Computed values

HSE06 hybrid DFT run on Rb2CuBr3Cl (space group Amm2), on the lattice of Rb2AgBr3Cl finished: calculated bandgap energy = 1.97 eV
AM05 run on Al2ScN3 (space group P-6m2), +1.5% uniaxial strain along [1-100], other dimensions held finished: calculated bandgap energy = 2.36 eV
PBEsol+DMFT run on W3NbSe7Te (space group P3m1) finished: calculated bandgap energy = 0.00 eV
HSE12 run on ordered Ge0.5Si0.5O2 (space group P2221) finished: calculated bandgap energy = 7.18 eV
SCAN0 run on ordered Ga0.5Al0.5N (space group P4/mmm), -3% uniaxial strain along [100] finished: calculated bandgap energy = 3.47 eV
r2SCAN+D3(BJ) run on Hg3Zn2Te5 (space group I-4m2), -2.4% uniaxial strain along [001] finished: calculated bandgap energy = 0.36 eV
BLYP run on TiTaGe (space group P-62m) finished: calculated bandgap energy = 0.00 eV
DFT (PBEsol) run on CsGeAs (space group P3m1) finished: calculated bandgap energy = 0.19 eV
HSE06 hybrid DFT run on AlB3PAs3 (space group Pm) finished: calculated bandgap energy = 0.42 eV
SCAN0 run on Ga4SrO7 (space group C2/c), -0.75% uniaxial strain along [010] finished: calculated bandgap energy = 5.39 eV
HSE06 hybrid DFT run on W2Y2S9 (space group P-1) finished: calculated bandgap energy = 1.07 eV
HSE06 hybrid DFT run on ZnCd2S3 (space group P3m1) finished: calculated bandgap energy = 2.32 eV
DFT (PBEsol) run on ZnSr2O3 (space group Immm) finished: calculated bandgap energy = 1.04 eV
HSE06 hybrid DFT run on CdLaSi (space group Cmcm) finished: calculated bandgap energy = 0.00 eV
optB88-vdW run on YTe (space group P4/nmm) finished: calculated bandgap energy = 0.00 eV [measured: YTe (Fm-3m): band gap = 0 eV (a metal, no gap)]
LC-ωPBE run on Ga2AlN3 (space group I-4m2), +1.6% uniaxial strain along [110], other dimensions held finished: calculated bandgap energy = 9.11 eV [measured: Ga2AlN3 (alloy, P63mc): band gap = 4.09 eV (film, photoluminescence peak)]
DFT-LDA run on Ga3Pd2 (space group P-3m1) finished: calculated bandgap energy = 0.00 eV
MS-PBEl run on AuAg2Na3F6 (space group C2/m), -0.8% biaxial strain in the (001) plane finished: calculated bandgap energy = 2.22 eV
r2SCAN+SOC run on NbWB2 (space group Pmc21) finished: calculated bandgap energy = 0.00 eV
HSE06 hybrid DFT run on AlNbO4 (space group P2/c) finished: calculated bandgap energy = 4.75 eV
HSE06 hybrid DFT run on Cu2ZnGeTe2S2 (space group Fmm2) (remark: doubtful) finished: calculated bandgap energy = 0.66 eV
HSE06 hybrid DFT run on Mo5Ti (space group Cmmm) finished: calculated bandgap energy = 0.00 eV
PBEsol+D3(BJ) run on C4F12P2 (space group P-1) finished: calculated bandgap energy = 3.92 eV
HSE06 hybrid DFT run on B1 PbTe, +2.25% uniaxial strain along [110] finished: calculated bandgap energy = 1.04 eV [measured: unstrained PbTe (rock salt, Fm-3m): band gap = 0.19 eV (4 K, earlier experiment)]
CAM-B3LYP run on β-Ga2O3 finished: calculated bandgap energy = 7.32 eV [measured: band gap = 4.8 eV (β, 298 K)]
HSE06 hybrid DFT run on HfPd2Ge2 (space group I4/mmm) finished: calculated bandgap energy = 0.00 eV
HSE06 hybrid DFT run on GaAlSe5 (space group I-4), at 0.5 GPa finished: calculated bandgap energy = 2.39 eV
r2SCAN+rVV10 run on AlCoRu (space group Cmcm), +0.8% biaxial strain in the (001) plane finished: calculated bandgap energy = 0.00 eV
HSE06 hybrid DFT run on Mg2Al3GaO8 (space group R-3m) finished: calculated bandgap energy = 6.39 eV
GW (G₀W₀@r2SCAN) run on CoAsO4 (space group C2/m), at 2 GPa finished: calculated bandgap energy = 3.09 eV
M11-L run on Pd2HfP2 (space group P-3m1) finished: calculated bandgap energy = 0.00 eV
DFT-LDA run on Ag3Pt2Y (space group Imm2) finished: calculated bandgap energy = 0.00 eV